How well do first-principles methods describe K3BiS3 (P213)?

Volume. Calculations give 29.35 Å³/atom with r2SCAN+rVV10, 30.44 Å³/atom with r2SCAN and 29.34 Å³/atom with PBEsol. Measurements give 30.13 Å³/atom (298 K, diffraction).